Calculated properties

| crystal | symmetry | system | method | remark | average volume per atom [Å3/atom] | expt. |
|---|---|---|---|---|---|---|
| CsKCd2AsP | #12 | - | HISS | - | 31 | - |
| Pb2SSe | #12 | -3% biaxial strain parallel to (001) | DFT (r2SCAN) | - | 27 | - |
| FeBe3 | #123 | - | DFT (PBEsol) | not the ground state | 8 | - |
| GeSi5 | #44 | +3% uniaxial deformation along [001] | DFT (PBEsol) | - | 21 | - |
| RbBeCl3 | #36 | - | PET-OMat-S (machine-learned potential) | - | 29 | - |
| InGa3As4 | Pm | - | hybrid DFT (HSE06) | - | 24 | - |
| La4NiPt3Si4 | #5 | at 0.5 GPa | MACE-MPA-0 (machine-learned potential) | - | 22 | - |
| AlB6N4P3 | R3m | -1.5% biaxial strain in the (0001) plane | DFT (r2SCAN) | - | 9 | - |
| CaAgPtGe2 | I-4m2 | - | DFT (r2SCAN) | - | 20 | - |
| ZrAl2Ge | #139 | - | MS-PBEl | - | 17 | - |
| BeZnSeTe | #25 | +1% uniaxial deformation along [001] | rMS-RPBEl | - | 23 | - |
| MoN2 (molybdenum dinitride) | #187 | -2% biaxial strain parallel to (0001) | PET-MAD-S 1.6 (machine-learned potential) | - | 9 | - |
| In3PAsN | #44 | - | DFT (PBEsol) | - | 22 | - |
| LiF (lithium fluoride) | #194 | - | DFT (LDA) | - | 9 | LiF (Fm-3m): volume = 8.17 Å³/atom (diffraction) |
| Li2ReCl6 | #148 | - | rVV10 | - | 21 | - |
| Cs2KAt3 | #164 | - | TM | - | 55 | - |
| CrGe2 | Fmmm | - | DFT (r2SCAN) | - | 14 | - |
| Na3LuBr6 | #146 | - | PET-MAD-S 1.6+D3(BJ) (machine-learned potential) | - | 29 | - |
| AlInWO6 | #149 | - | DFT (LDA) | - | 10 | - |
| MnIn | #221 | - | DFT (LDA) | not the ground state | 16 | - |
| LiInS2 (lithium indium disulfide) | #141 | - | DFT (PBEsol) | - | 19 | LiInS2 (Pna21): volume = 22.43 Å³/atom (diffraction) |
| Al2BP3 | P3m1 | - | SevenNet-l3i5 (machine-learned potential) | - | 17 | - |
| Ti2NP | #194 | - | PET-OMat-S (machine-learned potential) | - | 12 | - |
| Al4TeS5 | #1 | - | DFT (PBEsol) | - | 23 | - |
| TaNi2Si2 | I4/mmm | - | HISS | - | 12 | - |
| Ni2PtAg3Bi6 | #148 | - | DFT (PBEsol) | - | 23 | - |
| CsRbCa2AsSb | #99 | - | r²SCAN+D4 | - | 39 | - |
| Na2TeO4 (sodium tellurate(VI)) | #121 | - | DFT (r2SCAN) | - | 19 | Na2TeO4 (Pbcn): volume = 13.22 Å³/atom (diffraction) |
| MgMoRh2 | #123 | - | BLYP | - | 16 | - |
| In2AlBN4 | Amm2 | - | DFT (LDA) | - | 11 | - |
| ScSbO4 | #65 | -0.8% uniaxial deformation along [010] | PET-OMat-S+D3(BJ) (machine-learned potential) | - | 12 | - |
| MoNiGe | #187 | - | SevenNet-0 (machine-learned potential) | - | 14 | - |